DFT results

## AlPd3 [I4/mmm]
HSE06 results
density of states within about 0.2 eV of the Fermi level: 0.293 states/eV per atom
mean Fermi velocity: 8.428 10⁵ m/s

## Fe3OsTa4 [P4/mmm]
HSE06 results
density of states within about 0.2 eV of the Fermi level: 0.586 states/eV per atom
spin polarisation near the Fermi level: 26.26 %
largest spin moment on one atom: 2.722 μB

## InSH [P-6m2]
PBEsol results
density of states within about 0.2 eV of the Fermi level: 0.308 states/eV per atom
mean Fermi velocity: 5.400 10⁵ m/s
elastic constant C11: 109.6 GPa
elastic constant C12: 101.3 GPa
elastic constant C13: 52.44 GPa
elastic constant C33: 170.3 GPa

## Pt2Al3 [P-3m1], +1% uniaxial strain along [11-20]
BLYP results
density of states within about 0.2 eV of the Fermi level: 0.175 states/eV per atom

## Al3Au3Zr2Sc [Amm2], +2% (001) biaxial strain
rSCAN results
density of states within about 0.2 eV of the Fermi level: 0.404 states/eV per atom

## NiAuSn [F-43m]
PBEsol results
density of states within about 0.2 eV of the Fermi level: 0.688 states/eV per atom
mean Fermi velocity: 6.483 10⁵ m/s

## dititanium monoxide [P4_2/mnm], same cell size and shape as Zr2O
PBEsol results
density of states within about 0.2 eV of the Fermi level: 0.921 states/eV per atom
shear modulus (Hill average): 30.26 GPa
Young's modulus (Hill average): 69.86 GPa
elastic constant C11: 91.41 GPa
elastic constant C12: 46.14 GPa
elastic constant C13: -5.42 GPa

## Hf2TiTe6 [C2/m]
rev-vdW-DF2 results
density of states within about 0.2 eV of the Fermi level: 0.352 states/eV per atom

## ZnPt4Cr [P4/mmm]
HSE06 results
remark: not the ground state
density of states within about 0.2 eV of the Fermi level: 0.361 states/eV per atom
spin polarisation near the Fermi level: 14.67 %
largest spin moment on one atom: 3.238 μB

## Mo5Ti3 [Im-3m], same cell size and shape as V3Mo5
r2SCAN results
density of states within about 0.2 eV of the Fermi level: 1.165 states/eV per atom
shear modulus (Hill average): 26.45 GPa
Young's modulus (Hill average): 76.72 GPa
elastic constant C11: 348.1 GPa
elastic constant C12: 211.2 GPa
elastic constant C44: 12.22 GPa

## Ni3AlGa2 [P4/mmm], at 2.5 GPa
WC results
density of states within about 0.2 eV of the Fermi level: 0.429 states/eV per atom

## CrMo7 [P4/mmm]
r2SCAN results
density of states within about 0.2 eV of the Fermi level: 0.545 states/eV per atom

## Sn2NbS6 [C2/m], ε = +3% along [001], all other strain components zero
rev-vdW-DF2 results
density of states within about 0.2 eV of the Fermi level: 0.226 states/eV per atom
energy relative to the unstrained cell: 3.386 meV/atom
uniaxial stress, positive in tension: 1.770 GPa

## fct PtCo, -2.25% (001) biaxial strain
HSE03 results
remark: doubtful: the run may have ended in a false, metastable or unconverged electronic or spin state
density of states within about 0.2 eV of the Fermi level: 0.466 states/eV per atom
spin polarisation near the Fermi level: -47.42 %
largest spin moment on one atom: 2.438 μB
measured: PtCo (P4/mmm): ordered moment = 1.7 μB (for Co, on a powder)

## Al5Ni [P-3m1]
PBEsol results
density of states within about 0.2 eV of the Fermi level: 0.395 states/eV per atom
shear modulus (Hill average): 37.03 GPa
Young's modulus (Hill average): 98.71 GPa
elastic constant C11: 145.5 GPa
elastic constant C12: 78.14 GPa
elastic constant C13: 66.22 GPa

## In8Co [P-62m], +0.75% (0001) biaxial strain
PBEsol results
density of states within about 0.2 eV of the Fermi level: 0.437 states/eV per atom
mean in-plane stress, positive in tension: 0.571 GPa

## PtZrSe3Te [Cm], under 1.5 GPa
MGGAC results
density of states within about 0.2 eV of the Fermi level: 0.129 states/eV per atom

## Cu2Ti2GeSiSb2 [P-4m2]
r2SCAN-L results
density of states within about 0.2 eV of the Fermi level: 0.300 states/eV per atom

## Ru3NiAl4 [Cmmm], +1.6% uniaxial strain along [001]
LDA results
density of states within about 0.2 eV of the Fermi level: 0.528 states/eV per atom

## NiSbSn [R-3m]
AM05 results
density of states within about 0.2 eV of the Fermi level: 0.514 states/eV per atom

## Pt3V2 [Immm], under 1.5 GPa
BEEF-vdW results
density of states within about 0.2 eV of the Fermi level: 0.896 states/eV per atom

## NiPd5Ge4 [Pm]
BEEF-vdW results
density of states within about 0.2 eV of the Fermi level: 0.211 states/eV per atom

## Ga6AuCa [P4/mmm]
r2SCAN results
density of states within about 0.2 eV of the Fermi level: 0.276 states/eV per atom

## CuNiLa2Si4 [Amm2]
MN12-SX results
density of states within about 0.2 eV of the Fermi level: 0.207 states/eV per atom